## HfZr2O6 (C2)
DFT-PBEsol results
formation energy: -3.22 eV/atom

## WCu (P4/nmm), +1.6% biaxial strain in the (100) plane
DFT-PBEsol results
calculated band gap: 0.00 eV

## CsPbI2Br perovskite (P4/mmm, No. 123)
GW (G0W0 from LDA) results
calculated smallest direct gap: 2.266 eV

## KAgFeO2 (Cccm, No. 66)
PBE+U results
largest spin moment on one atom: 4.040 μB

## Ge3CO8 (C2, No. 5)
DFT-PBE results
remark: doubtful: it includes the strain energy of another functional's geometry
formation energy: -1.35 eV/atom

## RbCoRhF6 (Imma, No. 74)
PBE+U results
largest spin moment on one atom: 2.780 μB

## K2CaH2Cl2 (P4/mmm, No. 123)
PBE+D3(BJ) results
formation energy: -1.35 eV/atom

## GePb2C2 (R3m, No. 160)
DFT-PBEsol results
density: 9.278 g/cm³
mean distance to the nearest neighbour: 2.206 Å
lattice constant a: 3.415 Å
lattice constant c: 54.33 Å
mean distance from the Pb site to its first shell of neighbours: 2.604 Å

## Y2O3 (yttrium oxide) (R-3c, No. 167)
DFT-PBEsol results
calculated smallest direct gap: 4.489 eV
measured: Y2O3 (Ia-3): band gap = 5.6 eV (approximate value)

## Sn2CdHgTe4 (Cm)
DFT-HSE06 results
calculated band gap: 0.73 eV

## β1-Cu3Al (Fm-3m, No. 225)
DFT-PBE results
volume: 12.6 Å³/atom

## La2MgTl (Fm-3m)
PET-OMat-S (machine-learned potential) results
remark: without LO-TO splitting
highest zone-center phonon frequency: 174 cm-1

## Bi2Se3 (Pnma), -3% biaxial strain in the (010) plane
PET-OMat-S+D3(BJ) (machine-learned potential) results
volume: 26.4 Å³/atom
measured: unstrained Bi2Se3 (Pnma): volume = 28.11 Å³/atom (diffraction)

## ordered PtGe0.4Si0.6 (P4/mmm, No. 123)
DFT-PBEsol results
remark: without LO-TO splitting
highest zone-center phonon frequency: 323 cm-1

## InGa5Te6, freestanding sheet, -1.2% biaxial strain in its plane
r2SCAN+D3(BJ) results
ionization energy: 5.19 eV

## RhCu (Pmmn, No. 59)
DFT-r2SCAN results
remark: doubtful: it includes the strain energy of another functional's geometry
energy relative to the P-6m2 order: -23.96 meV/atom

## VW3Ge2Si6 (Cm, No. 8), +2% biaxial strain in the (100) plane
PET-OMat-S (machine-learned potential) results
volume: 14.4 Å³/atom

## PbTaTe3 (P63/mmc, No. 194)
SevenNet-0 (machine-learned potential) results
remark: doubtful: it relaxed to a cell whose proportions differ from the given one's by over 8%
volume: 30.2 Å³/atom

## BaSrHf2O6 (Fm-3m, No. 225)
revPBE results
calculated smallest direct gap: 3.823 eV

## TiNbO4 (Cmmm, No. 65)
DFT-PBE results
formation energy: -2.92 eV/atom

## Pb5Bi (R32, No. 155)
DFT-PBEsol results
density of states within about 0.2 eV of the Fermi level: 0.491 states/eV per atom

## BaMoS4 (I41/a, No. 88)
DFT-PBEsol results
formation energy: -0.99 eV/atom

## Sr2BiTaO6 (Amm2), at 3 GPa
DFT-PBEsol results
volume: 15.6 Å³/atom

## rutile-type magnesium fluoride
DFT-PBE results
static dielectric constant: 5.4
measured: static permittivity = 5.1 (hundreds of MHz to tens of GHz)